Formula	Space group	System	experimental value	Method	Remark	Result
bismuth sulfide	R-3m	+1.5% isotropic strain within the (0001) plane	-	rev-vdW-DF2	without LO-TO splitting	maximum zone-center phonon frequency (no LO-TO splitting) 249 cm⁻¹
AsInPSb	Pmm2	-	-	PET-MAD-S 1.6 (machine-learned potential)	without LO-TO splitting	maximum zone-center phonon frequency (no LO-TO splitting) 255 cm⁻¹
fluorite-type CoSi2	Fm-3m	+2% uniaxial strain along [111]	unstrained CoSi2 (Fm-3m): volume 12.87 Å³/atom (diffraction)	GFN1-xTB (tight binding)	-	V/N 14 Å³/atom
Li2Pd	R3m	-	-	PBE	-	heat of formation -0.3 eV atom⁻¹
KGeAsCl2	P-6m2	at 1.5 GPa	-	PBEsol	-	density of states within about 0.2 eV of the Fermi energy 1.082 states/eV per atom
Hg4SSe2Te	P-42m	-	-	PBEsol	-	theoretical density 7.893 g/cm3; average nearest-neighbour interatomic distance 2.629 Å; unit cell dimension a 6.184 Å; cell length c 6.160 Å; avg. NN distance at the Hg site (4 neighbors) 2.676 Å
CuGaW2O8	P2	-3% biaxial strain in the (001) plane	-	PBE	-	calculated minimum direct band gap 0.568 eV
B2Ga2W	Imm2	-	-	PET-OMat-S (machine-learned potential)	-	wavenumber of the lowest-lying optical phonon at the Brillouin zone centre (negative if imaginary) 111.6 cm⁻¹
FH4N	P6_3mc	-	-	revPBE+D3(BJ)	doubtful	hole effective mass m_h* harmonically averaged over directions 6.668 m_e
rock-salt ZnO	Fm-3m	+3% biaxial strain in the (001) plane	unstrained ZnO (P63mc): volume 11.80 Å³/atom (diffraction)	LDA	-	V/N 10 Å³/atom
Co4Mn3	R-3m	-	-	PBEsol	doubtful: it includes the strain energy of another functional's geometry	heat of formation 0.0 eV atom⁻¹
InGa2N3	P3m1	-	-	HSE06@PBE	-	calculated minimum direct band gap 1.532 eV
AlFeLa2O6	P4/mmm	pressure: 20 GPa	-	vdW-DF-cx	-	total magnetic moment per atom 0.2 μ_B/atom
potassium chloride	-	-	formation enthalpy -435.9 kJ/mol (sylvite, 298 K)	r2SCAN	-	heat of formation -2.2 eV atom⁻¹
Hf3La2Li2Se10	I4/mmm	pressure: 4 GPa	-	PBEsol	-	unit cell dimension a 5.062 Å; cell length c 29.30 Å; theoretical density 7.154 g/cm3; average nearest-neighbour interatomic distance 2.601 Å; avg. NN distance at the Hf site (6 neighbors) 2.575 Å
Fe3Pt5	Pm	-	-	MACE-MPA-0 (machine-learned potential)	-	heat of formation -0.1 eV atom⁻¹